First-principles data

Al2P2SeS5 (Cm, no. 8) by rVV10 => average volume per atom 23.3 Å^3/atom
calcium orthogermanate (Ca2GeO4) (Pbam, no. 55) by DFT-PBEsol => average volume per atom 11.7 Å^3/atom [experiment: Ca2GeO4 (Pnma): volume = 14.46 Å³/atom (295 K, diffraction)]
Zr2Hf2CoIrSi4 (C222) by DFT (r2SCAN) => average volume per atom 16.9 Å^3/atom
Pt3Au2Cu (P-3m1, no. 164), [1-100] axis strained by -1.5%, remaining dimensions unchanged by DFT-PBEsol => density of states within about 0.2 eV of the Fermi energy 0.529 states/eV per atom, strain energy E_s 3.991 meV per atom, uniaxial stress σ (positive in tension) -5.872 GPa
Sc3MnPb2 (P-3m1, no. 164) by PBEsol+SOC => net magnetization 0.36 μB per atom
YAgSe2 (C2/m, no. 12) by WC => calculated energy band gap 1.64 eV
Al4N3Sb (Pm, no. 6) by hybrid DFT (HSE06) => density of states within about 0.2 eV of the Fermi energy 0.152 states/eV per atom
VWP2 (Pmc21, no. 26) by DFT-PBEsol => formation energy -0.72 eV per atom